DFT results

At the r2SCAN0 level, Mg2SnGeO6 [R3] shows a theoretical smallest direct gap of 6.527 eV.
At the PBE0 level, AuBiZr₂O₆ [P4/mmm, no. 123] (P = 6 GPa) shows a theoretical smallest direct gap of 2.167 eV.
According to HSE06@PBE, CdZnSSe [P3m1, no. 156] has a theoretical smallest direct gap of 1.526 eV. Experimentally, Cd0.5Zn0.5S0.5Se0.5 (wurtzite, P63mc) has a band gap of 2.43 eV (film, 300 K, optical transmission).
According to B3LYP, SnTiS₂Se₂ [P3m1, no. 156] (ε_biax = -1% in the (0001) plane) (remark: doubtful: the step to a band edge, which was taken from another method's bands, may not hold here) has a theoretical smallest direct gap of 1.363 eV.